First-principles data

Formula, Space group, System, Method, Remark, Result, expt.
BiSbSeTe2, C2/m, "sheet, 2 layers", HSE, -, E_vac − E_CBM 4.4 eV, -
CoGeIrSi, "P2_1, #4", -, GGA-PBE, -, minimum interatomic distance 2.384 angstrom, -
AgAs4Cu3S4, "Pm, #6", "neutral S monovacancy (VS) (site 2 of 4), 24-atom supercell, referenced to the pure elements", GGA-PBEsol, -, ΔE_f 2.1 eV, -
O2Ti, "P6_222, #180", -, GGA-PBEsol, -, cell volume per atom 20 Å3/atom, "O2Ti (P42/mnm): volume = 10.39 Å³/atom (300 K, diffraction)"
Pb2SSe, P4/mmm, "(110) surface, 12.0 Å film", DFT-LDA, -, VBM depth below vacuum 4.7 eV, -
wulfenite (MoO4Pb), -, "(0 0 1) slab, thickness t = 15.4 Å", RPBE, doubtful: it includes the strain energy of another functional's geometry, surface energy γ 0.2 J/m², -
GeSiSn2, "R3m, #160", "substitutional In impurity at the Sn site (InSn) (next to 1 Si and 3 Sn), substituted fraction x = 1/14", GGA-PBE, -, density of electronic states g(E) within roughly 0.4 eV on either side of the Fermi level 0.222 states/eV per atom, -
N2NbTa, "Cmc2_1, #36", -, PET-OMat-S (machine-learned potential), -, cell volume per atom 11 Å3/atom, -